Simulation summary

DFT (LDA) gives PbO2 [I41/amd] (+3% biaxial strain in the (100) plane, other dimensions held) a lowest optical-branch frequency at the BZ center (negative for an imaginary mode) of 53.26 cm⁻¹.
DFT (r2SCAN) predicts that TiWVC3 [P3m1] has a lowest optical-branch frequency at the BZ center (negative for an imaginary mode) of 104.5 cm⁻¹.
DFT (PBEsol) gives CaIrCuSi2 [I-4m2] a lowest optical-branch frequency at the BZ center (negative for an imaginary mode) of 130.7 cm⁻¹, a 300 K lattice-scattering resistivity in the basal plane of 13.42 uOhm cm, a phonon-limited resistivity along the c axis at 300 K of 16.27 uOhm cm, a λ of 0.309 and an electron mean free path (EMFP) at 300 K of 9.399 nm.
GFN1-xTB (tight binding) predicts that MoSi5C6 [P3m1] has a lowest optical-branch frequency at the BZ center (negative for an imaginary mode) of 83.00 cm⁻¹.
DFT (LDA) predicts that CdAs2 [I4122] (+1.6% uniaxial strain along [001]) has a lowest optical-branch frequency at the BZ center (negative for an imaginary mode) of 49.48 cm⁻¹.
SevenNet-0 (machine-learned potential) predicts that NaZrAsO5 [C2/c] has a lowest optical-branch frequency at the BZ center (negative for an imaginary mode) of 47.59 cm⁻¹.
DFT (PBEsol) gives K2CdBr2Cl2 [C2/m] (-2.25% biaxial strain in the (001) plane) a lowest optical-branch frequency at the BZ center (negative for an imaginary mode) of 53.81 cm⁻¹.
hybrid DFT (HSE06) predicts that Rb6Te2SeS [P3] has a lowest optical-branch frequency at the BZ center (negative for an imaginary mode) of 49.32 cm⁻¹.
hybrid DFT (HSE06) predicts that Ru2NiAl3 [P-3m1] has a lowest optical-branch frequency at the BZ center (negative for an imaginary mode) of 204.9 cm⁻¹.
rigid-ion Morse (force field) gives GeTiO4 [Cmmm] a lowest optical-branch frequency at the BZ center (negative for an imaginary mode) of 223.8 cm⁻¹.
DFT (PBEsol) gives RbKBaSrI6 [R3] a lowest optical-branch frequency at the BZ center (negative for an imaginary mode) of 25.64 cm⁻¹, a ⟨ε∞⟩ of 3.167, a directionally averaged long-wavelength refractive index of 1.780 and a birefringence Δn (ne − no) of -0.004.
DFT (LDA) predicts that In5Sb3Te3 [Pmm2] has a lowest optical-branch frequency at the BZ center (negative for an imaginary mode) of 24.23 cm⁻¹.
DFT (PBEsol) predicts that LiRbHgTe [F-43m] has a lowest optical-branch frequency at the BZ center (negative for an imaginary mode) of 45.61 cm⁻¹, a ⟨ε∞⟩ of 8.695, a strong-absorption edge at α = 10 × 10⁴ cm⁻¹ of 1.909 eV, an optical reflectivity at a wavelength of 589 nm of 42.93 %, an optical constant n at 589 nm of 4.576 and a k at 589 nm of 0.990.
DFT (PBEsol) gives Sn7Ge3PbSi [P3m1] (at 3 GPa) a lowest optical-branch frequency at the BZ center (negative for an imaginary mode) of 22.23 cm⁻¹.
DFT (PBEsol) gives rutile-type SiO2 (-3% uniaxial strain along [100]) a lowest optical-branch frequency at the BZ center (negative for an imaginary mode) of 226.7 cm⁻¹, a lattice thermal conductivity at 300 K, averaged over x, y and z of 91.21 W/m-K, a κL (⊥ c, 300 K) of 74.62 W/m-K, a c-axis component of the lattice thermal conductivity tensor at 300 K of 124.4 W/m-K and an average lattice thermal conductivity of the isotopically pure crystal at 300 K of 93.44 W/m-K. Measurements on unstrained SiO2 (P42/mnm) find a thermal conductivity of 80 W/(m K) (single crystal, 295 K, time-domain thermoreflectance).
PET-OMat-S (machine-learned potential) predicts that In4NAs3 [R3m] has a lowest optical-branch frequency at the BZ center (negative for an imaginary mode) of 33.06 cm⁻¹.
GFN1-xTB (tight binding) predicts that VPd7 [I4/mmm] (-1% uniaxial strain along [110]) has a lowest optical-branch frequency at the BZ center (negative for an imaginary mode) of 83.64 cm⁻¹.
DFT (r2SCAN) predicts that Sn2SiGeO8 [I-4m2] has a lowest optical-branch frequency at the BZ center (negative for an imaginary mode) of 114.7 cm⁻¹, a ⟨ε∞⟩ of 3.823, a directionally averaged long-wavelength refractive index of 1.955 and a birefringence Δn (ne − no) of 0.056.
PET-MAD-S 1.6 (machine-learned potential) predicts that V3Cu2 [I4/mmm] has a lowest optical-branch frequency at the BZ center (negative for an imaginary mode) of 146.2 cm⁻¹.
DFT (PBEsol) gives MgZn4SSe4 [I-4m2] (-1% uniaxial strain along [001]) a lowest optical-branch frequency at the BZ center (negative for an imaginary mode) of 46.58 cm⁻¹.
MACE-MPA-0 (machine-learned potential) gives WSi3C4 [Amm2] (-1.5% biaxial strain in the (001) plane) a lowest optical-branch frequency at the BZ center (negative for an imaginary mode) of 139.8 cm⁻¹.
DFT (PBEsol) gives wurtzite-derived ZnSiN2 (-0.5% biaxial strain in the (001) plane) a lowest optical-branch frequency at the BZ center (negative for an imaginary mode) of 142.0 cm⁻¹, a ⟨ε∞⟩ of 5.191 and a directionally averaged long-wavelength refractive index of 2.278. As measured, ZnSiN2 (Pna21) has a refractive index of 2.179 (film, at 676.4 nm, in the basal plane, TE min guided mode, assumed to be n_x).
PET-OMAD-S+D3(BJ) (machine-learned potential) predicts that Al2InGa2As5 [Cm] (+2.4% biaxial strain in the (010) plane, other dimensions held) has a lowest optical-branch frequency at the BZ center (negative for an imaginary mode) of 48.81 cm⁻¹.
DFT (LDA) gives Sn2SiC [P3m1] a lowest optical-branch frequency at the BZ center (negative for an imaginary mode) of 61.45 cm⁻¹.
DFT (PBEsol) gives Al4AsSb3 [I-42m] a lowest optical-branch frequency at the BZ center (negative for an imaginary mode) of 66.49 cm⁻¹.
r2SCAN+rVV10 predicts that GeSbS3 [R3m] has a lowest optical-branch frequency at the BZ center (negative for an imaginary mode) of 53.71 cm⁻¹.
PET-OMAD-S (machine-learned potential) predicts that MoCuZn2 [P4/mmm] has a lowest optical-branch frequency at the BZ center (negative for an imaginary mode) of 108.8 cm⁻¹.
DFT (PBEsol) predicts that PbLa2SnO6 [R3] has a lowest optical-branch frequency at the BZ center (negative for an imaginary mode) of 84.14 cm⁻¹, a ⟨ε∞⟩ of 5.229, a directionally averaged long-wavelength refractive index of 2.287 and a birefringence Δn (ne − no) of -0.054.
DFT (LDA) gives Cd2SeTe [P3m1] a lowest optical-branch frequency at the BZ center (negative for an imaginary mode) of 29.12 cm⁻¹.
hybrid DFT (HSE06) predicts that MnTiF6 [Fm-3m] (remark: doubtful: two programs disagree under PBEsol) has a lowest optical-branch frequency at the BZ center (negative for an imaginary mode) of 14.62 cm⁻¹.
MACE-MPA-0 (machine-learned potential) predicts that Sc2SeP [R-3m] has a lowest optical-branch frequency at the BZ center (negative for an imaginary mode) of 145.0 cm⁻¹.
DFT (PBEsol) predicts that SrCaO2 [R-3m] has a lowest optical-branch frequency at the BZ center (negative for an imaginary mode) of 137.5 cm⁻¹, a ⟨ε∞⟩ of 3.886, a directionally averaged long-wavelength refractive index of 1.971 and a birefringence Δn (ne − no) of 0.001.